First-principles data

PET-OMat-S (machine-learned potential) predicts that tetragonal In2Al5N7 [I-4m2] has an isotropic shear modulus μ (Hill approximation) of 93.24 GPa, an aggregate Young's modulus Y (VRH) of 235.9 GPa, an elastic stiffness coefficient c11 of 320.1 GPa, an elastic stiffness coefficient c12 of 49.65 GPa, an elastic stiffness coefficient c13 of 135.1 GPa and an elastic stiffness coefficient c33 of 228.3 GPa.
DFT (PBE) gives SrTiO3 [Pm-3m] (on the lattice of SrNbO3) an isotropic shear modulus μ (Hill approximation) of 83.10 GPa, an aggregate Young's modulus Y (VRH) of 199.6 GPa, an elastic stiffness coefficient c11 of 202.8 GPa, an elastic stiffness coefficient c12 of 65.54 GPa and an elastic stiffness coefficient c44 of 94.42 GPa. In the lab, SrTiO3 (perovskite, Pm-3m) shows a shear modulus of 117 GPa (isotropic aggregate value). In the lab, unstrained SrTiO3 (Pm-3m) shows a Young's modulus of 285 GPa, a C11 of 318.1 GPa (single crystal, 293 K, ultrasonic) and a C12 of 102.7 GPa (single crystal, 300 K). In the lab, unstrained SrTiO3 (cubic, Pm-3m) shows a C44 of 123.6 GPa (single crystal).
PET-MAD-S 1.6 (machine-learned potential) gives trigonal In2GaPSb2 [P3m1] an isotropic shear modulus μ (Hill approximation) of 24.90 GPa, an aggregate Young's modulus Y (VRH) of 64.00 GPa, an elastic stiffness coefficient c11 of 85.38 GPa, an elastic stiffness coefficient c12 of 31.99 GPa, an elastic stiffness coefficient c13 of 29.02 GPa and an elastic stiffness coefficient c33 of 96.56 GPa.
rigid-ion Morse (force field) predicts that rhombohedral MnZrO3 [R3c] (remark: not the ground state) has an isotropic shear modulus μ (Hill approximation) of 93.08 GPa, an aggregate Young's modulus Y (VRH) of 237.5 GPa, an elastic stiffness coefficient c11 of 288.1 GPa, an elastic stiffness coefficient c12 of 108.0 GPa, an elastic stiffness coefficient c13 of 132.5 GPa and an elastic stiffness coefficient c33 of 266.6 GPa.
PET-OMat-S (machine-learned potential) predicts that hexagonal TiNiSi [P-62m] has an isotropic shear modulus μ (Hill approximation) of 87.25 GPa, an aggregate Young's modulus Y (VRH) of 222.7 GPa, an elastic stiffness coefficient c11 of 265.8 GPa, an elastic stiffness coefficient c12 of 96.96 GPa, an elastic stiffness coefficient c13 of 133.4 GPa and an elastic stiffness coefficient c33 of 233.3 GPa.
PET-OMat-S (machine-learned potential) predicts that tetragonal CdSnAs2 [P-4m2] has an isotropic shear modulus μ (Hill approximation) of 18.44 GPa, an aggregate Young's modulus Y (VRH) of 48.47 GPa, a total-energy difference E − E_I-42d of 14.78 meV/atom, a ν_VRH of 0.314, a longitudinal wave velocity of the polycrystalline aggregate of 3.568 km/s and a S-wave velocity of the polycrystalline material of 1.857 km/s. Experiment gives CdSnAs2 (I-42d) a Young's modulus of 75.3 GPa and a transverse speed of sound of 2.06 km/s.
DFT-LDA gives scacchite (MnCl2) [R-3m] (remark: not the ground state) an isotropic shear modulus μ (Hill approximation) of 14.23 GPa, an aggregate Young's modulus Y (VRH) of 37.16 GPa, an elastic stiffness coefficient c11 of 75.81 GPa, an elastic stiffness coefficient c12 of 27.33 GPa, an elastic stiffness coefficient c13 of 16.82 GPa and an elastic stiffness coefficient c33 of 36.10 GPa.
DFT-LDA predicts that trigonal ordered HgS0.5Se0.5 [P3m1] (remark: doubtful) has an isotropic shear modulus μ (Hill approximation) of 8.84 GPa, an aggregate Young's modulus Y (VRH) of 25.35 GPa, an elastic stiffness coefficient c11 of 75.87 GPa, an elastic stiffness coefficient c33 of 88.82 GPa, an elastic stiffness coefficient c44 of 9.17 GPa and a ν_VRH of 0.434.
PET-OMat-S (machine-learned potential) predicts that In4Al2P3As3 [Cm] has an isotropic shear modulus μ (Hill approximation) of 31.81 GPa and an aggregate Young's modulus Y (VRH) of 81.00 GPa.
Stillinger-Weber (force field) predicts that trigonal ordered Cd0.5Hg0.5Se [P3m1] has an isotropic shear modulus μ (Hill approximation) of 24.62 GPa, an aggregate Young's modulus Y (VRH) of 63.89 GPa, an elastic stiffness coefficient c11 of 87.38 GPa, an elastic stiffness coefficient c12 of 36.98 GPa, an elastic stiffness coefficient c13 of 33.35 GPa and an elastic stiffness coefficient c33 of 91.07 GPa.
MACE-MPA-0 (machine-learned potential) predicts that tetragonal FeAl2 [I4/mmm] (on the lattice of RuAl2) has an isotropic shear modulus μ (Hill approximation) of 57.57 GPa, an aggregate Young's modulus Y (VRH) of 133.0 GPa, an elastic stiffness coefficient c11 of 93.15 GPa, an elastic stiffness coefficient c12 of 38.92 GPa, an elastic stiffness coefficient c13 of 48.76 GPa and an elastic stiffness coefficient c33 of 131.4 GPa.
SevenNet-l3i5 (machine-learned potential) gives trigonal HfSi7C8 [P3m1] an isotropic shear modulus μ (Hill approximation) of 84.15 GPa, an aggregate Young's modulus Y (VRH) of 220.3 GPa, an elastic stiffness coefficient c11 of 350.9 GPa, an elastic stiffness coefficient c12 of 124.0 GPa, an elastic stiffness coefficient c13 of 91.16 GPa and an elastic stiffness coefficient c33 of 414.7 GPa.
PET-OMat-S (machine-learned potential) gives rock-salt AgBr [Fm-3m] an isotropic shear modulus μ (Hill approximation) of 9.09 GPa, an aggregate Young's modulus Y (VRH) of 25.29 GPa, an elastic stiffness coefficient c11 of 51.60 GPa, an elastic stiffness coefficient c12 of 32.08 GPa, an elastic stiffness coefficient c44 of 8.67 GPa and a ν_VRH of 0.391. As measured, it has a shear modulus of 8.8 GPa, a Young's modulus of 25.3 GPa, a C11 of 56.3 GPa (cubic, single crystal, 298 K), a C12 of 33 GPa (rock-salt, single crystal, 300 K), a C44 of 7.2 GPa (rock-salt, single crystal, 300 K) and a Poisson's ratio of 0.399.
DFT (PBEsol) gives rhombohedral ordered RuSi0.25Ge0.75 [R3] an isotropic shear modulus μ (Hill approximation) of 92.42 GPa, an aggregate Young's modulus Y (VRH) of 240.8 GPa, an elastic stiffness coefficient c11 of 349.5 GPa, an elastic stiffness coefficient c12 of 141.7 GPa, an elastic stiffness coefficient c13 of 117.7 GPa and an elastic stiffness coefficient c33 of 377.9 GPa.
PET-OMat-S (machine-learned potential) gives trigonal Cu6S3SeTe2 [P3m1] an isotropic shear modulus μ (Hill approximation) of 11.19 GPa, an aggregate Young's modulus Y (VRH) of 31.88 GPa, an elastic stiffness coefficient c11 of 79.98 GPa, an elastic stiffness coefficient c12 of 63.89 GPa, an elastic stiffness coefficient c13 of 60.07 GPa and an elastic stiffness coefficient c33 of 110.9 GPa.
DFT-LDA gives Li2InBi [Fm-3m] (at 2 GPa) an isotropic shear modulus μ (Hill approximation) of 20.62 GPa, an aggregate Young's modulus Y (VRH) of 53.62 GPa, an elastic stiffness coefficient c11 of 73.71 GPa, an elastic stiffness coefficient c12 of 30.24 GPa, an elastic stiffness coefficient c44 of 19.91 GPa and a ν_VRH of 0.300.
SevenNet-0 (machine-learned potential) predicts that ThSbSe [P4/nmm] has an isotropic shear modulus μ (Hill approximation) of 22.13 GPa, an aggregate Young's modulus Y (VRH) of 60.23 GPa, an elastic stiffness coefficient c11 of 98.51 GPa, an elastic stiffness coefficient c12 of 79.04 GPa, an elastic stiffness coefficient c13 of 47.45 GPa and an elastic stiffness coefficient c33 of 107.2 GPa.
DFT (PBEsol) gives cubic BaTiO3 an isotropic shear modulus μ (Hill approximation) of 116.5 GPa, an aggregate Young's modulus Y (VRH) of 287.3 GPa, an elastic stiffness coefficient c11 of 315.1 GPa, an elastic stiffness coefficient c12 of 110.9 GPa and an elastic stiffness coefficient c44 of 127.3 GPa. In experiments on it, the Young's modulus is 120 GPa (cubic, ceramic, above Tc), the C11 is 214 GPa (cubic), the C12 is 140 GPa (cubic) and the C44 is 119 GPa (cubic). In experiments on BaTiO3 (tetragonal, P4mm), the shear modulus is 67 GPa (polycrystal, 293 K).
PET-MAD-S 1.6 (machine-learned potential) gives B3 ZnO an isotropic shear modulus μ (Hill approximation) of 39.56 GPa, an aggregate Young's modulus Y (VRH) of 108.9 GPa and an energy relative to wurtzite of 8.25 meV/atom. In experiments on ZnO (P63mc), the Young's modulus is 123 GPa. In experiments on ZnO (zincite, P63mc), the shear modulus is 46.3 GPa (298 K, isotropic average, constant electric field).
SevenNet-l3i5 (machine-learned potential) predicts that monoclinic ordered In0.5Al1.5O3 [Cm] has an isotropic shear modulus μ (Hill approximation) of 54.38 GPa, an aggregate Young's modulus Y (VRH) of 145.8 GPa, a ν_VRH of 0.341, a longitudinal wave velocity of the polycrystalline aggregate of 7.073 km/s, a S-wave velocity of the polycrystalline material of 3.477 km/s and a Debye temperature from elastic constants of 526.4 K.
DFT-LDA predicts that rhombohedral CdSnF4 [R-3m] has an isotropic shear modulus μ (Hill approximation) of 25.83 GPa and an aggregate Young's modulus Y (VRH) of 71.51 GPa.
PET-OMat-S (machine-learned potential) gives monoclinic Ga3Al2P2Sb3 [Cm] an isotropic shear modulus μ (Hill approximation) of 34.07 GPa, an aggregate Young's modulus Y (VRH) of 84.94 GPa, a ν_VRH of 0.247, an estimated Vickers hardness (empirical correlation) of 5.144 GPa, a longitudinal wave velocity of the polycrystalline aggregate of 4.793 km/s and a S-wave velocity of the polycrystalline material of 2.779 km/s.
PET-MAD-S 1.6 (machine-learned potential) gives hexagonal Li8TiO6 [P63cm] an isotropic shear modulus μ (Hill approximation) of 57.76 GPa, an aggregate Young's modulus Y (VRH) of 140.2 GPa, an elastic stiffness coefficient c11 of 151.3 GPa, an elastic stiffness coefficient c12 of 49.70 GPa, an elastic stiffness coefficient c13 of 46.89 GPa and an elastic stiffness coefficient c33 of 144.2 GPa.
PET-OMAD-S+D3(BJ) (machine-learned potential) gives alpha-Li3N an isotropic shear modulus μ (Hill approximation) of 39.30 GPa, an aggregate Young's modulus Y (VRH) of 96.76 GPa, an elastic stiffness coefficient c11 of 143.5 GPa, an elastic stiffness coefficient c12 of 23.14 GPa, an elastic stiffness coefficient c13 of 14.43 GPa and an elastic stiffness coefficient c33 of 148.9 GPa. Experiment gives it a C11 of 114 GPa (acoustic slopes of measured phonon dispersion curves), a C12 of 38 GPa (acoustic slopes of measured phonon dispersion curves) and a C33 of 118 GPa (acoustic slopes of measured phonon dispersion curves).